DFT-PBEsol run on MgSiO3 (C2/m) finished: hole eff. mass (directional harmonic avg.) = 2.542 m₀, Hill shear modulus = 84.71 GPa, Hill-averaged Young's modulus = 210.6 GPa, ν_VRH = 0.243, longitudinal acoustic velocity (polycrystalline average) = 8.662 km s⁻¹, polycrystalline shear wave velocity = 5.047 km s⁻¹; vs experiment: MgSiO3 (Pnma): shear modulus = 172.9 GPa (polycrystal, Brillouin scattering); MgSiO3 (bridgmanite, Pnma): longitudinal speed of sound = 10.94 km/s; MgSiO3 (orthorhombic): Poisson's ratio = 0.216 (single crystal, 298 K, Hill average from single-crystal elastic constants, Brillouin scattering); MgSiO3 (perovskite, Pnma): transverse speed of sound = 6.69 km/s (298 K); MgSiO3 (phase not stated): Young's modulus = 90 GPa (ceramic)